First-principles data

We ran PBEsol+D3 on rutile MgF2 [P42/mnm] and found that its computed smallest direct gap is 6.998 eV. Measurements on it find a band gap of 12.4 eV (reflectance).

We ran OFR2 on NaLi3Au4Br8 [R-3m] (-1.2% biaxial strain in the (0001) plane) and found that its computed smallest direct gap is 2.819 eV.

We ran SOGGA11-X on MgHg4S5 [No. 186] and found that its computed smallest direct gap is 2.712 eV.

When C2H2N2S2 [Pbca] (at 4.5 GPa) is calculated with GW (G0W0@r2SCAN) (remark: doubtful: the cells may differ in a second way, such as a distortion that only some of them made, so their differences needn't come from the stated change), the computed smallest direct gap is 4.487 eV.

When In2Ga2SSe5 [No. 8] is calculated with HSE06+D3(BJ), the computed smallest direct gap is 1.048 eV.

We ran r2SCAN+D3(BJ) on CS2 [No. 136] and found that its computed smallest direct gap is 3.176 eV.

We ran r²SCAN on HgMg4S5 [No. 82] (+4.5% axial strain in the [110] direction) and found that its computed smallest direct gap is 2.756 eV.

We ran DD-RSH-CAM on K2PdH6 [No. 225] and found that its computed smallest direct gap is 6.308 eV.

We ran HSE06+D3 on TlGaSSe [No. 156] (uniaxial ε_[1-100] = +2.25%, ε⊥ = 0) and found that its computed smallest direct gap is 0.820 eV, its total energy per atom referenced to zero strain is 2.930 meV per atom and its applied uniaxial stress (σ > 0 for tension) is 1.679 GPa.

When Ag3TaSSe3 [No. 160] ((11-20) in-plane biaxial strain of +2%) is calculated with DFT-LDA, the computed smallest direct gap is 1.980 eV.

We ran PBE0 on C2H6Se6 [P21/c] (-1% uniaxial strain along [010]) and found that its computed smallest direct gap is 2.092 eV.

When CdZn6Se7 [R3m] (+1.5% biaxial strain in the (0001) plane) is calculated with HSE, the computed smallest direct gap is 1.911 eV, the hole effective mass mh* harmonically averaged over directions is 0.446 mₑ, the total energy per atom referenced to zero strain is 3.865 meV per atom and the direction-averaged in-plane stress σip (positive for tension) is 1.693 GPa.

When Ba3Mg2Cu2As4 [No. 164] (keeping the Ba3Mg2Cu2Sb4 lattice) is calculated with SCAN (remark: doubtful: the gap is so narrow that the bands may be crossed or inverted), the computed smallest direct gap is 0.073 eV.

When CdTiN2 [No. 122] (keeping the ZnTiN2 lattice) is calculated with HSE, the computed smallest direct gap is 3.811 eV and the hole effective mass mh* harmonically averaged over directions is 0.712 mₑ.

We ran HSE on BeCd2Te3 [No. 36] and found that its computed smallest direct gap is 2.254 eV and its optical transition energy (median) is 5.167 eV.

When Rh2O3(III)-type In2O3 is calculated with rev-vdW-DF2, the computed smallest direct gap is 1.043 eV. As measured, In2O3 (bixbyite, Ia-3) has a band gap of 2.9 eV.

When ZnAl4As4S [No. 160] ((0001) in-plane biaxial strain of -2.4%) is calculated with MS2, the computed smallest direct gap is 1.859 eV.

When scheelite-type CaMoO4 [I41/a] is calculated with SCAN, the computed smallest direct gap is 3.726 eV. As measured, it has a band gap of 3.79 eV (tetragonal scheelite, powder, UV-vis diffuse reflectance).

We ran SCAN+rVV10 on Pb2HgZnSe4 [No. 6] and found that its computed smallest direct gap is 1.437 eV.

When W4SeTe7 [No. 6] (+0.8% axial strain in the [100] direction) is calculated with DFT-LDA, the computed smallest direct gap is 0.837 eV.

When Cs2HfO3 [No. 64] is calculated with EV93, the computed smallest direct gap is 4.086 eV.

We ran RS-DDH on Li2MgCl4 [No. 65] (keeping the Li2MgBr4 lattice) and found that its computed smallest direct gap is 8.324 eV.

When Ti3Pt2NiSi3 [No. 156] is calculated with LAK, the computed smallest direct gap is 1.458 eV.

When AlIn2Se3 [No. 1] is calculated with rev-vdW-DF2, the computed smallest direct gap is 0.694 eV.